When TaV2CN2 (P3m1) is calculated with PBE, the E_form is -0.8 eV atom⁻¹. When ordered SnS1.25Se0.75 (Cm) (Cm order with 54% unlike pairs) is calculated with LDA, the volume is 23 Å^3/atom. We ran MACE-MPA-0 (machine-learned potential) on ordered Ba0.25Sr0.75 (Fm-3m) and found that its K0 is 11 GPa. When C15 TaV2 (Fd-3m) (-3% biaxial strain in the (001) plane) is calculated with vdW-DF2, the electronic density of states near the Fermi level (within about 0.2 eV) is 1.099 states/eV per atom. When HfSnS4 (P-3m1) (on the lattice of HfSnSe4) is calculated with PBE+D3(BJ), the K0 is 16 GPa. We ran PBE on SrPbTi2O6 (P4/mmm) (remark: doubtful: it includes the strain energy of another functional's geometry) and found that its E_form is -2.7 eV atom⁻¹. When magnesium dititanate (MgTi2O5) (Pmmn) is calculated with rigid-ion Morse (force field) (remark: doubtful: it relaxed to a cell whose proportions differ from the given one's by over 8%), the volume is 12 Å^3/atom. Experiment gives MgTi2O5 (Cmcm) a volume of 11.37 Å³/atom (diffraction). When Na2H3CO4F (P2_1/m) (-2% biaxial strain in the (010) plane) is calculated with PBEsol, the volume is 10 Å^3/atom. We ran vdW-DF2 on TiOsP (P-62m) (-3% biaxial strain in the (10-10) plane) and found that its volume is 14 Å^3/atom. When ZnCuRh4O8 (F-43m) is calculated with PBE (remark: doubtful), the electronic density of states near the Fermi level (within about 0.4 eV) is 0.392 states/eV per atom. We ran PBEsol on ZrGeSi2O8 (P3m1) and found that its orientationally averaged effective hole mass (harmonic average) is 2.052 mₑ. We ran HSE06+D3(BJ)-ATM on zinc selenide (ZnSe) (P6_3mc) (on the lattice of ZnS) and found that its calculated Eg^dir is 3.009 eV. Experimentally, ZnSe (F-43m) has a band gap of 2.7 eV (p-type). When ordered Ta0.5Nb0.5N (Cm) is calculated with PBEsol, the volume is 11 Å^3/atom. When NaCdC12 (P6/mmm) is calculated with GFN1-xTB (tight binding), the volume is 12 Å^3/atom. We ran LDA+U on Li2FeO3 (Cmc2_1) (+1% biaxial strain in the (100) plane) and found that its magnetization M is 0.0 μ_B/atom. We ran GW (G0W0@PBE) on Sn3S5Se (P3m1) and found that its calculated electronic band gap is 1.5 eV.